* tetragonal LiBGeO₄(100) surface (space group I4̄), 9.1 Å film: SevenNet-l3i5 (machine-learned potential) specific surface energy 1.4 J/m2
* monoclinic Hf₂Ti₅N₇ (space group C2/m): r2SCAN meta-GGA electronic DOS in a window of about ±0.4 eV centered on the Fermi energy 0.389 states/eV per atom
* monoclinic ordered Ta₀.₂Nb₀.₈Ru(100) surface (space group C2/m), 6.6 Å film: DFT (PBEsol) specific surface energy 2.8 J/m2
* monoclinic ordered Sc₀.₆Ga₀.₄N(100) surface (space group C2/m), 9.0 Å film: DFT (PBEsol) electron affinity 3.5 eV
* gallium phosphide (GaP), (110) facet, 11.6 Å film: DFT (PBE) ionisation energy 5.4 eV; vs observed: ionisation energy = 5.95 eV ((110) face)
* orthorhombic titanium dioxide (TiO₂) (space group Pnma), (010) facet, 3.7 Å film: DFT (PBEsol) specific surface energy 0.4 J/m2; vs observed: TiO2 (rutile, P42/mnm): mean surface energy = 2.2 J/m² (anhydrous surface)
* monoclinic BiSbSeTe₂ (space group P2₁/m), two-dimensional (2D) nanosheet, 2 layers: HSE06@PBE electron affinity 4.3 eV
* NbSnS2Se2 (space group Cm), sheet, 1 layer: rev-vdW-DF2 electronic DOS in a window of about ±0.2 eV centered on the Fermi energy 0.399 states/eV per atom
* LaScTe, film with its surfaces parallel to the (100) planes, about 9 Å thick (on the ordered crystal's own axes), with Nb for the outermost Sc: r2SCAN meta-GGA theoretical bandgap 0.0 eV
* orthorhombic NaLi₅S₆ (space group Amm2): r2SCAN meta-GGA (remark: doubtful: it includes the strain energy of another functional's geometry) E_mix (ref. NaS and LiS, both P6̄2m) 18.70 meV atom⁻¹
* PtPdCo2SiGe3 (space group Pm): DFT (PBE) average volume per atom 15 A^3/atom
* cubic iron (Fe) (space group Fm3̄m): WC (remark: doubtful) largest local spin magnetic moment μ_spin 0.000 μB; vs observed: Fe (γ (fcc)): ordered moment = 0.7 μB (for Fe, precipitates in fcc copper, 1.5-4.6 K, neutron diffraction)
* trigonal TlAlPAs(112̄0) surface (space group P3m1), 6.2 Å film: DFT (PBEsol) electron affinity 4.8 eV
* trigonal Hf₂ZrSe₅Te (space group P3m1), antimony incorporated on the tellurium sublattice (SbTe), 1 in 4: SevenNet-0 (machine-learned potential) (remark: doubtful: it includes the strain energy of another functional's geometry) substitution energy E_sub 1.2 eV
* monoclinic ordered Sb₂S₁.₅Te₁.₅ (space group Cm): DFT-LDA (remark: doubtful: the gap is so narrow that the bands may be inverted) electron effective mass m* 0.22 m₀
* TaW₃S₈, two-dimensional (2D) nanosheet: DFT (PBEsol) (remark: doubtful: it includes the strain energy of another functional's geometry) mixing energy relative to isostructural TaS₂ and WS₂ sheets 12.04 meV atom⁻¹
* orthorhombic ordered Hf₀.₅Ti₀.₅O₂(100) surface (space group Pmma), 3.9 Å film: DFT (PBE) electron affinity 4.1 eV
* D022 niobium trialuminide, tantalum incorporated on the niobium sublattice (TaNb), 1 in 9: DFT (PBEsol) substitution energy E_sub 0.4 eV
* β-gold monoselenide, antimony incorporated on the selenium sublattice (SbSe), 1 in 18: PBE+D3(BJ) electronic DOS in a window of about ±0.4 eV centered on the Fermi energy 0.241 states/eV per atom
* orthorhombic PbGeSSe(100) surface (space group Pmn2₁), 6.1 Å film: DFT-LDA electron affinity 4.4 eV
* Sc3Al2N5 (space group R-3m), neutral Sc vacancy (site 2 of 2), 40-atom cell: DFT (PBE) (remark: doubtful: the moment doesn't fit the electron count, so bands are partly filled on this k-mesh) total magnetic moment per cell 0.631 μB, largest local spin magnetic moment μ_spin 0.068 μB
* 2H-LaBr2 (space group P63/mmc), Sr substituting for La, 1 in 8: optB88-vdW (remark: doubtful) electronic DOS in a window of about ±0.4 eV centered on the Fermi energy 0.812 states/eV per atom
* trigonal In₂AlAs₃(112̄0) surface (space group P3m1), 8.4 Å film: HSE06@PBE theoretical bandgap 1.7 eV
* C15 TaCo₂ (space group Fd3̄m), nickel incorporated on the cobalt sublattice (NiCo), 1 in 16: DFT (PBE) length of lattice vector a 6.727 angstrom, mean distance between the dopant and its 6 nearest neighbours 2.385 angstrom, atomic volume change ΔΩ/Ω0 0.090 %